How well do first-principles methods describe Hg3AsO4 (P21/c)?

Volume
- lab: 16.99 Å³/atom (diffraction)
- calculated, r2SCAN+rVV10: 16.74 Å³/atom
- calculated, r²SCAN: 17.43 Å³/atom